Computed values

Within r2SCANh, MgB4 in Pnma is found to have an a of 5.466 Å, a unit-cell edge length b of 4.372 Å and a cell length c of 7.404 Å. In the lab, it shows a = 5.464, b = 4.428, c = 7.472 Å (diffraction, on the paper's own axes).
CeIn3 in Pm-3m was studied in B3LYP, where its a equals 4.819 Å. Measurements on CeIn3 (Pm-3m) find a = 4.691 Å (diffraction).
Hf2Au in I4/mmm was studied in optB88-vdW, where its a equals 3.240 Å and its cell length c equals 11.638 Å. In the lab, it shows a = 3.231, c = 11.606 Å (C11b).
Within PBE0, SrSeO4 in P21/c is found to have an a of 6.907 Å, a unit-cell edge length b of 7.385 Å, a cell length c of 8.669 Å and a lattice angle β of 126.74 °. In experiments on it, b = 7.34 Å (single crystal, single-crystal X-ray diffraction, on the paper's own axes).